MEAM (force field) predicts that MnFeNi2 (space group No. 119) (-1.5% [100] uniaxial strain) (remark: not the ground state) has a volume of 11.6 Å^3/atom.

DFT (LDA) gives Co2NiAg (space group No. 25) (remark: doubtful: it includes the strain energy of another functional's geometry) a ΔE_f of 0.33 eV atom⁻¹.

DFT-PBE gives rock-salt CaS (space group Fm-3m) (+1% uniaxial strain along [001]) a density of 2.548 g/cm³, a mean nearest-neighbor separation of 2.854 Å, a shortest S–neighbor distance in the first coordination shell of 2.854 Å, a maximum distance from S to its first-shell neighbors of 2.887 Å and a strain averaged over the two transverse directions of -0.159 %. In experiments on unstrained CaS (cubic, Fm-3m), the density is 2.59 g/cm³ (298 K).

DFT (LDA) predicts that cristobalite-type AlPO4 (space group I-4) has a bulk modulus B_0 of 18 GPa. Experimentally, AlPO4 (α-quartz type, P3121) has a bulk modulus of 29.3 GPa (298 K, adiabatic, Hill average from single-crystal constants, ultrasonic pulse).

DFT-PBEsol predicts that Mn3WP2As2 (space group Pm) has a net spin moment of 0.69 μ_B/atom.

HSE06@PBE gives Si2CO6 (space group No. 5) (under 8 GPa pressure) a calculated band gap of 8.88 eV.

DFT-PBEsol predicts that RbFePBr (space group No. 9) (+3% [001] uniaxial strain) (remark: doubtful) has a cell parameter a of 7.237 Å, a unit cell dimension b of 11.75 Å, a cell length c of 5.395 Å, a density of 3.932 g/cm³, a mean nearest-neighbor separation of 2.491 Å and a shortest Rb–neighbor distance in the first coordination shell of 3.409 Å.

DFT-r2SCAN gives Cd2Hg2SeTe3 (space group No. 160) (+0.75% biaxial strain parallel to (0001)) a volume of 34.1 Å^3/atom.

SevenNet-0 (machine-learned potential) gives WMoO6 (space group No. 123) an elastic stiffness constant C44 of 57.03 GPa, a polycrystalline Poisson's ratio ν (Hill average) of 0.282, a speed of sound (longitudinal, polycrystalline) of 8.157 km s⁻¹, a shear sound speed (polycrystalline) of 4.493 km s⁻¹ and an elastic-constant Debye temperature T_D of 613.6 K.

DFT-r2SCAN gives Hg4STe3 (space group Pmm2) a volume of 33.0 Å^3/atom.

r2SCAN+D3(BJ) predicts that W2Mo2S3Te5 (space group No. 6) (-1.5% [100] uniaxial strain) has a cell parameter a of 5.747 Å, a unit cell dimension b of 3.400 Å, a cell length c of 14.02 Å, a density of 7.849 g/cm³, a mean nearest-neighbor separation of 2.524 Å and a shortest W–neighbor distance in the first coordination shell of 2.381 Å.

PET-MAD-S 1.6 (machine-learned potential) gives Sn2HfTiO6 (space group Amm2) (-1.2% uniaxial strain along [001]) a volume of 13.5 Å^3/atom.

DFT-PBE gives Bi2O2Se (space group No. 139) (under 4.5 GPa pressure) a cell parameter a of 3.873 Å, a cell length c of 12.10 Å, a density of 9.681 g/cm³, a mean nearest-neighbor separation of 2.505 Å, a shortest Se–neighbor distance in the first coordination shell of 3.249 Å and a maximum distance from Se to its first-shell neighbors of 3.873 Å. In experiments on Bi2O2Se (body-centred tetragonal layered, I4/mmm) at ambient pressure, a = 3.89 Å (X-ray diffraction).

DFT-PBE gives HfSi3O8 (space group No. 12) a lowest ω_opt(Γ) (< 0 if imaginary) of 51.12 1/cm, an orientationally averaged electronic relative permittivity ε_r,∞ of 3.971 and a directionally averaged long-wavelength refractive index of 1.993.

DFT-PBEsol gives FePtMn2 (space group No. 216) a cell parameter a of 5.867 Å, a density of 11.87 g/cm³ and a mean nearest-neighbor separation of 2.540 Å.

DFT-PBEsol gives V2O5 (space group No. 65) (constrained to the Ta2O5 lattice) a mean nearest-neighbor separation of 1.914 Å and a mean distance between the vanadium site and the 6 closest atoms of 2.001 Å.

PBE+U predicts that Sr4TiV2O10 (space group No. 139) has a ΔE_f of -3.14 eV atom⁻¹.

DFT-PBE gives cubic SrTiO3 (-4.5% biaxial strain parallel to (111)) a harmonic mean of the directional hole effective masses of 1.131 mₑ, an energy difference ΔE with respect to the unstrained lattice of 60.42 meV per atom and a half-trace of the in-plane stress tensor (compression negative) of -18.54 GPa.

DFT-PBE predicts that Y2Sc2Al3N7 (space group No. 166) (+3.6% biaxial strain parallel to (0001)) has an out-of-plane strain normal to (0001) of -1.415 %.

DFT-PBE gives Pt3Pd3GeSi2 (space group No. 189) (+3.6% biaxial strain parallel to (0001)) a DOS within ~0.2 eV of E_F of 0.190 states/eV per atom, an energy difference ΔE with respect to the unstrained lattice of 15.12 meV per atom and a half-trace of the in-plane stress tensor (compression negative) of 3.599 GPa.

DFT-PBE predicts that ScGaN2 (space group No. 12) (+2% biaxial strain parallel to (001)) has a maximum distance from Sc to its first-shell neighbors of 2.269 Å and an out-of-plane strain normal to (001) of -1.627 %.

HSEsol gives PdAs6H12O4 (space group No. 12) a calculated band gap of 1.76 eV.

DFT-PBE gives InGaY2N4 (space group P-42m) a density of 5.413 g/cm³, a mean nearest-neighbor separation of 2.112 Å, a cell parameter a of 5.086 Å, a cell length c of 4.962 Å and a mean distance between the yttrium site and the 4 closest atoms of 2.245 Å.

DFT-PBEsol predicts that In3GaN4 (space group P-43m) (+1.5% biaxial strain in the (001) plane) has an energy difference ΔE with respect to the unstrained lattice of 2.825 meV per atom and a half-trace of the in-plane stress tensor (compression negative) of 2.195 GPa.

PET-OMat-S (machine-learned potential) gives ilmenite-type ZnSnO3 (+1.5% biaxial strain parallel to (0001)) an energy difference ΔE with respect to the unstrained lattice of 5.197 meV per atom and a half-trace of the in-plane stress tensor (compression negative) of 4.698 GPa.

DFT-PBE gives a 2D slab of WMo2S4TeSe (both in-plane lattice constants changed by -1.5%) a calculated minimum direct band gap of 1.873 eV.

r2SCAN+rVV10 predicts that In8TeSSe6 (space group No. 156) has a harmonic mean of the directional hole effective masses of 0.344 mₑ.

DFT-PBE gives Tb5Fe2Si (space group No. 140) a cell parameter a of 7.477 Å and a cell length c of 13.40 Å.

DFT (LDA) gives layered perovskite Li2SrTa2O7 (space group No. 139) (remark: without LO-TO splitting) a highest phonon wavenumber at q = 0 (without LO–TO splitting) of 814 1/cm.

PET-OMAD-S (machine-learned potential) gives CaPbTi2O6 (space group No. 99) (-1.2% [110] uniaxial strain) an energy difference ΔE with respect to the unstrained lattice of 0.952 meV per atom and an axial stress under uniaxial loading (tensile positive) of -1.962 GPa.

PET-MAD-S 1.6 (machine-learned potential) predicts that t-PtBi2 has a ΔE_f of -0.22 eV atom⁻¹.

GFN1-xTB (tight binding) predicts that SnSiGe (space group Cm) has a volume of 25.8 Å^3/atom.